First-principles data

Q: What does r2SCAN give for cobalt monoboride (CoB) in I41/amd?
A: The volume is 7.7 Å³/atom.
Experiment gives CoB (Pnma) a volume of 7.86 Å³/atom (diffraction).

Q: What does r2SCAN+rVV10 give for Sr2Ir3O8 in P4132?
A: The volume is 14.3 Å³/atom.

Task: estimate the r2SCAN+rVV10 result for CsSc5Hf2Te12 in C2/m.
Answer: volume 35.0 Å³/atom

Q: What does r2SCAN+rVV10 give for CsScTeSe in P21/m?
A: The volume is 32.1 Å³/atom.

Q: What does r2SCAN give for BaHfGe3O9 in P321?
A: The volume is 14.8 Å³/atom.

Q: What does r2SCANh give for Cu24As7S32At in P-42m?
A: The volume is 18.4 Å³/atom.

Q: What does r2SCAN give for La2AuSb4 in P-4m2?
A: The volume is 29.3 Å³/atom.

Q: What does r2SCAN give for Hf2Nb3CuSi3 in Pnma?
A: The volume is 16.5 Å³/atom.

Q: What does r2SCAN+rVV10 give for GaAl2BC3 in P63/mmc?
A: The volume is 11.6 Å³/atom.

Q: What does r2SCAN+rVV10 give for orthorhombic palladium diselenide?
A: The volume is 21.9 Å³/atom.
As measured, it has a volume of 21.20 Å³/atom (diffraction).

Task: estimate the r2SCAN result for Zn3Co4N5 in I-4m2.
Answer: volume 11.2 Å³/atom

Task: estimate the r2SCAN+rVV10 result for Sn7Te8 in P4/mmm.
Answer: volume 32.2 Å³/atom

Task: estimate the r2SCAN result for MgPt2Al2 in P-3m1.
Answer: volume 16.6 Å³/atom

Task: estimate the r2SCAN+U result for Ba2MnO3 in C2/c.
Answer: volume 17.8 Å³/atom
In the lab, Ba2MnO3 (Cc) shows a volume of 17.88 Å³/atom (diffraction).

Task: estimate the r2SCAN+rVV10 result for K3NaSn2Se in Fd-3m.
Answer: volume 37.5 Å³/atom

Task: estimate the r2SCAN result for Co5Pt4 in I4/mmm.
Answer: volume 13.0 Å³/atom